Calculated properties

- HfTe5 [Cmcm], -4.5% uniaxial strain along [100], other dimensions held: rev-vdW-DF2 applied uniaxial stress (σ > 0 for tension) -3.729 GPa
- MgAg2ZrSe4 [I-4], +2.4% biaxial strain in the (001) plane: AM05 effective mass of electrons 0.69 m_0
- tetragonal Zr2CoPtCu2In2 [P-4m2]: DFT-LDA magnetic moment 0.00 μB per atom
- tetragonal Ca4Zn2N2BiSb [P4/mmm]: MACE-MPA-0 (machine-learned potential) softest optical mode frequency at q = 0 (negative if unstable) 59.83 cm⁻¹
- orthorhombic YbI2 [Pnnm]: HSE06 hybrid DFT bulk modulus B0 17 GPa
- orthorhombic TiV2Ta3Ge3 [Amm2], shear strain of +6.75% between the [001] and [100] directions: PET-OMat-S (machine-learned potential) energy relative to the unstrained structure 23.94 meV per atom, τ_shear 7.285 GPa
- 9R-ZnS [R3m]: SOGGA atomic volume 19.0 A^3/atom; vs measured: ZnS (4-layer polytype, P63mc): volume = 19.81 Å³/atom (diffraction)
- tetragonal Y2Hf3ScRh6 [I4mm]: PET-OMat-S (machine-learned potential) elastic tensor component C44 42.48 GPa, Poisson's ratio from the Hill-averaged bulk and shear moduli 0.349, longitudinal sound velocity vl (polycrystalline) 4.368 km s⁻¹, transverse sound velocity vt of the polycrystalline aggregate 2.101 km s⁻¹, elastic-constant Debye temperature TD 266.6 K